Computed values

[r2SCAN+rVV10] Y2PtAuZn2 [No. 99], 1/1 superlattice: density of states N(E) averaged over approximately E_F ± 0.4 eV = 0.340 states/eV per atom
[LAK] HfTiNb2N4 [No. 10]: density of states N(E) averaged over approximately E_F ± 0.4 eV = 0.394 states/eV per atom
[revPBE+D3(BJ)] ordered Sr0.5Ca0.5 [No. 47], 3/3 superlattice: density of states N(E) averaged over approximately E_F ± 0.4 eV = 1.174 states/eV per atom
[PBEsol] MnP [No. 62]: density of states N(E) averaged over approximately E_F ± 0.4 eV = 0.710 states/eV per atom, spin polarization ratio near the Fermi energy = -16.96 %, maximum atom-resolved spin moment = 1.334 Bohr magnetons; vs experiment: ordered moment 1.29 μB (for Mn)
[RPBE] Heusler LiAg2Sn [Fm-3m]: density of states N(E) averaged over approximately E_F ± 0.4 eV = 0.227 states/eV per atom
[SCAN] BaAs2 [No. 191]: density of states N(E) averaged over approximately E_F ± 0.4 eV = 0.428 states/eV per atom
[PBE] HfNbN2 [No. 187]: density of states N(E) averaged over approximately E_F ± 0.4 eV = 0.358 states/eV per atom
[MS2] hexagonal close-packed Pd: density of states N(E) averaged over approximately E_F ± 0.4 eV = 1.726 states/eV per atom
[PBE] LaGdGe2Sn2 [No. 119], 1/1 superlattice (remark: doubtful): density of states N(E) averaged over approximately E_F ± 0.4 eV = 0.881 states/eV per atom, spin polarization ratio near the Fermi energy = -47.56 %
[vdW-DF2] SrPdPt [No. 74], 1/1 superlattice: density of states N(E) averaged over approximately E_F ± 0.4 eV = 0.474 states/eV per atom
[r2SCAN+D3(BJ)] Ti2MoWSe8 [P-6m2], 2 + 2 superlattice: density of states N(E) averaged over approximately E_F ± 0.4 eV = 0.277 states/eV per atom
[AM05] Hf2ZrSnH8 [No. 166], 1/1 superlattice: density of states N(E) averaged over approximately E_F ± 0.4 eV = 0.271 states/eV per atom
[PBE] PdFePtNi [No. 47]: density of states N(E) averaged over approximately E_F ± 0.4 eV = 0.956 states/eV per atom, spin polarization ratio near the Fermi energy = -53.20 %, maximum atom-resolved spin moment = 3.160 Bohr magnetons
[PBEsol] SnGeSi6 [P3m1], 1 + 1 superlattice: density of states N(E) averaged over approximately E_F ± 0.4 eV = 0.122 states/eV per atom
[RPBE] Li4Cu2GeSb [No. 115], 1/1 superlattice: density of states N(E) averaged over approximately E_F ± 0.4 eV = 0.201 states/eV per atom
[PBE] TaWMo2As2P2 [No. 6], 1/1 superlattice: density of states N(E) averaged over approximately E_F ± 0.4 eV = 0.481 states/eV per atom
[PBE+SOC] NbW [No. 129], 2/2 superlattice: density of states N(E) averaged over approximately E_F ± 0.4 eV = 0.658 states/eV per atom
[RPBE+D3] face-centered cubic Au (remark: doubtful): density of states N(E) averaged over approximately E_F ± 0.4 eV = 0.293 states/eV per atom
[PBE] Ni3Sn2BiSb [Cm], 1 + 1 superlattice: density of states N(E) averaged over approximately E_F ± 0.4 eV = 0.465 states/eV per atom
[PBE] LiTi2O3 [No. 164] (remark: doubtful: the average over energy may be far from the value at the Fermi level itself, and can even change the other way): density of states N(E) averaged over approximately E_F ± 0.4 eV = 0.344 states/eV per atom
[PW91] hP12-WB2 [No. 194]: density of states N(E) averaged over approximately E_F ± 0.4 eV = 0.267 states/eV per atom
[PBE] HfTiPd2Cd2Zn2 [No. 25], 1/1 superlattice (remark: doubtful: the average over energy may be far from the value at the Fermi level itself, and can even change the other way): density of states N(E) averaged over approximately E_F ± 0.4 eV = 0.668 states/eV per atom
[PBEsol] TiTaW [No. 74] (remark: doubtful): density of states N(E) averaged over approximately E_F ± 0.4 eV = 0.786 states/eV per atom
[LDA] TiWC [No. 156]: density of states N(E) averaged over approximately E_F ± 0.4 eV = 0.478 states/eV per atom